DFT results

| Formula | Symmetry | System | measured | Functional | Result |
|---|---|---|---|---|---|
| ordered Sc0.5Al0.5N | P4/mmm | (110) biaxial strain, ε = +1.6% | - | GW (G0W0 from PBEsol) | computed band gap 1.9 eV |
| InGaSe2 | - | sheet, on the lattice of InGaS2 | - | PBE0@PBE | computed smallest direct gap 3.331 eV |
| ordered Sr0.75Ca0.25Se | Cmmm | (001) biaxial strain, ε = -1.6% | - | PET-OMAD-S+D3(BJ) (machine-learned potential) | volume 27 Å³/atom |
| Sr3SO6 | - | sheet | - | DFT-PBEsol | electron affinity 1.6 eV |
| Sc3InGa2N6 | Cm | (001) biaxial strain, ε = +1.5% | - | DFT-PBEsol | computed band gap 1.3 eV |
| HfCrN2 | P-6m2 | - | - | PET-OMat-S (machine-learned potential) | bulk modulus 287 GPa |
| MnFeNi2 | Pmmm | (001) biaxial strain, ε = -2% | - | DFT-PBEsol | magnetic moment 0.0 μB/atom |
| RbGdSiSe4 | P212121 | - | - | PBE+U | volume 31 Å³/atom |
| CdAgCu2 | P4/mmm | - | - | PET-OMAD-S (machine-learned potential) | formation energy 0.1 eV/atom |
| polar orthorhombic ZrO2 | - | - | ZrO2 (P21/c): band gap 5.5 eV | HSEsol | computed band gap 5.5 eV |
| CuBS2 | I-42d | +2.4% biaxial strain in (001), no Poisson relaxation | - | DFT (LDA) | electron effective mass 0.44 m_e |
| fluorite-type CoSi2 | Fm-3m | (001) biaxial strain, ε = -3% | - | GFN1-xTB (tight binding) | lowest optical phonon at the zone centre (negative if imaginary) 271.1 cm⁻¹ |
| Mg2Cu | P6222 | -2% uniaxial strain along [1-100] | - | DFT-r2SCAN | density of states within about 0.4 eV of the Fermi level 0.307 states/eV per atom; energy relative to the unstrained cell 1.986 meV/atom; uniaxial stress, positive in tension -1.605 GPa |
| skutterudite FeSb3 | - | - | - | optB86b-vdW | density of states within about 0.4 eV of the Fermi level 0.754 states/eV per atom; spin polarisation near the Fermi level -58.31 %; largest spin moment on one atom 0.897 μB |
| BiSbS3 | - | sheet | - | DFT-PBE | electron affinity 5.0 eV |
| Mn2Bi3O7 | Cmc21 | - | - | PBE+U | magnetic moment 0.8 μB/atom |